Simulation summary

* (100) SrLa₇ surface in Immm, thickness t = 5.5 Å: DFT-r2SCAN work function 2.71 eV
* CrRu₃Al₂ in Cmmm: r²SCAN+rVV10 (remark: doubtful: it includes the strain energy of another functional's geometry) energy of formation -0.49 eV per atom
* Ni₇GaAs₂ in I4/mmm: PET-OMat-S (machine-learned potential) bulk modulus 161 GPa
* Mg₂LaSi₂ in P4/mmm, neutral Si self-interstitial, 40-atom host supercell: DFT-r2SCAN density of states within about 0.4 eV of the Fermi level 0.317 states/eV per atom
* WCl₄ in C2/m, Br-for-Cl substitution (site 1 of 3), substitution level 1/24: PBE0-1/3 (remark: doubtful) calculated widest gap near the Fermi level 2.361 eV
* SrMoO4 in C2/c, Zr substituting for Mo, 1 in 4: PBEsol+SOC net spin moment of the cell 1.999 μB, largest spin moment on one atom 0.540 μB, largest orbital moment on one atom, in size 0.002 μB
* WMoSSe₃ in Pm: r²SCAN+D3(BJ) (remark: doubtful) mean electron mass 0.65 electron masses
* La₃Pt₄Zn₃Cd in Cm: DFT-PBEsol volume 20.4 Å³ per atom
* VGeO₄ in I4₁md: optB88-vdW+U net moment 0.17 μB per atom
* Zr₂PtAu₃ in P4mm, Mo-for-Zr substitution (next to 6 Au and 4 Pt), substitution level 1/8: optB88-vdW (remark: doubtful: it includes the strain energy of another functional's geometry) substitution energy 3.25 eV
* hexagonal Sb₂Te, Cd-for-Sb substitution (site 3 of 3), substitution level 1/24: r²SCAN+rVV10 lattice constant a 4.296 Å, lattice constant c 17.71 Å, mean distance from the doped site to its 3 nearest neighbours 2.855 Å, change in volume per atom -1.121 %
* Mg3Pd12Ga in P4/mmm, neutral Pd vacancy (site 4 of 5), 32-atom cell, from the pure elements: DFT-r2SCAN defect formation energy 1.24 eV
* M-YTaO4 in C2/c, H substituting for O (3-fold site), 1 in 16: rev-vdW-DF2 calculated widest gap near the Fermi level 3.561 eV, calculated gap between filled and empty levels 0.254 eV [experiment: undoped YTaO4 (C2/c): optical gap 5.0 eV (single crystal, absorption edge from Tauc plots of polarized transmittance)]
* (110) ScNi₂Zn surface in P4/mmm, thickness t = 8.8 Å: DFT-r2SCAN calculated band gap 0.00 eV
* (010) RuRhPtAl₃ surface in Amm2, thickness t = 4.2 Å: DFT-HSE06 density of states within about 0.2 eV of the Fermi level 0.419 states/eV per atom
* PbCdSn₂Se₄ in Pmmm: PET-OMat-S (machine-learned potential) energy of formation -0.47 eV per atom
* FeAlF₆ in R3̄, neutral Fe-on-Al antisite, 32-atom supercell, elemental reference states: vdW-DF-C09 (remark: doubtful: it includes the strain energy of another functional's geometry) defect formation energy 5.94 eV
* orthorhombic Ba2SiO4 in Pnma, In substituting for Si, 1 in 4: r²SCAN+rVV10 substitution energy 8.51 eV
* (101) LaZnPO surface in P4/nmm, thickness t = 10.9 Å: AM05 ionization potential 2.67 eV
* NaInGe in F4̄3m: DFT-PBEsol density of states within about 0.4 eV of the Fermi level 0.108 states/eV per atom
* MnCo6P4 in P-6m2, neutral P vacancy (6-fold site), 33-atom cell, from the pure elements: DFT-PBEsol defect formation energy 3.37 eV
* Sb2SeTe2 in C2/m, sheet, 1 layer: r²SCAN+D3(BJ) energy of formation -0.10 eV per atom
* MgCd₂S₃ in Cm, neutral S monovacancy (site 1 of 6), 36-atom supercell, elemental reference states: SOGGA defect formation energy 3.45 eV
* (001) Mg₃Pd₃Ga₂ surface in Cmcm, thickness t = 6.5 Å: MACE-MPA-0 (machine-learned potential) surface energy 0.92 J/m²
* Zr₂Ni₄AlSb in C2/m: r²SCAN+rVV10 calculated band gap 0.00 eV
* Ag3Cu in P4/nmm, neutral Cu interstitial, 32-atom cell, Cu-rich: DFT-r2SCAN defect formation energy 2.30 eV
* SrHOI in Pnma, (010) surface, 8.4 Å film: DFT-r2SCAN electron affinity 1.34 eV
* TiTa2Mo5 in I4/mmm: MACE-MPA-0 (machine-learned potential) volume 16.4 Å³ per atom
* (101̄0) Ca₂Mg₃Ir surface in P6₃/mmc, thickness t = 5.1 Å: vdW-DF-cx (remark: doubtful) density of states within about 0.2 eV of the Fermi level 0.655 states/eV per atom
* (110) Nb₂RuTe₄ surface in C2/m, thickness t = 3.5 Å: DFT-PBEsol work function 4.66 eV
* PdSbF₆ in Fm3̄m: r²SCAN+SOC density of states within about 0.4 eV of the Fermi level 0.501 states/eV per atom
* La6Al2O in Fm-3m, neutral Al-on-La antisite, 36-atom cell: r²SCAN+SOC density of states within about 0.4 eV of the Fermi level 0.932 states/eV per atom